Calculated properties

1. ZrSnS4 (space group P2/m), sheet, 2 layers: TPSS electron affinity (EA) 6.35 eV
2. monoclinic NbSnS4 (space group C2/m), freestanding sheet, 1 layer thick: DFT (LDA) (remark: doubtful: it includes the strain energy of another functional's geometry) heat of formation -0.71 eV atom⁻¹
3. monoclinic CoNi3Si2 (space group P21/m): DFT-PBEsol calculated E_gap 0.00 eV
4. rhombohedral In2Ga2As3Sb (space group R3m), (11-20) surface, 10.6 Å thick: DFT (LDA) calculated E_gap 0.59 eV
5. orthorhombic ordered In0.8Ga0.2Sb (space group Imm2): DFT (LDA) atomic volume 32.5 A^3/atom
6. trigonal ordered Sc0.5Ga0.5N (space group P3m1), (11-20) surface, 6.7 Å thick: DFT-PBEsol ionisation energy 4.50 eV
7. monoclinic tungsten sulfoselenide (WSeS) (space group C2/m), P_{S} (site 1 of 2), 1 out of 8: PBE+D3(BJ) calculated max. energy gap near EF 0.588 eV, calculated E_gap (HOMO-LUMO) 0.000 eV; vs experimental value: WSeS (P3m1): optical gap = 1.9 eV (film, 1 layer, 0 K, photoluminescence)
8. tetragonal barium peroxide (space group I4/mmm), (001) surface, 10.1 Å thick: HSE06@PBE electron affinity (EA) 1.62 eV
9. monoclinic Al4AsPSb2 (space group Pm): PBE+D4 heat of formation -0.28 eV atom⁻¹
10. cubic ordered GaAs0.25P0.75 (space group P-43m): PBEsol+D3 ΔE_mix vs. F-43m GaP and F-43m GaAs 5.125 meV per atom
11. orthorhombic In3PAs2 (space group Imm2), (010) surface, 12.7 Å thick: DFT (LDA) specific surface energy 0.65 J/m^2
12. cotunnite-type strontium hydride (space group Pnma), (001) surface, 10.8 Å thick: DFT (r2SCAN) electron affinity (EA) 1.06 eV
13. stannite copper cadmium germanium selenide (space group I-42m), (100) surface, 8.6 Å thick: DFT-PBE electron affinity (EA) 4.61 eV
14. trigonal TaNb3N4Br4 (space group P3m1): DFT (LDA) heat of formation -0.99 eV atom⁻¹
15. CaCu5-type YNi5, Va_{Ni}⁰ (8-fold site), 36-atom supercell, Ni-rich conditions: DFT (r2SCAN) (remark: doubtful: it includes the strain energy of another functional's geometry) energy of formation 1.95 eV
16. cubic YTaW4 (space group F-43m): MACE-MPA-0 (machine-learned potential) bulk elastic modulus 222 GPa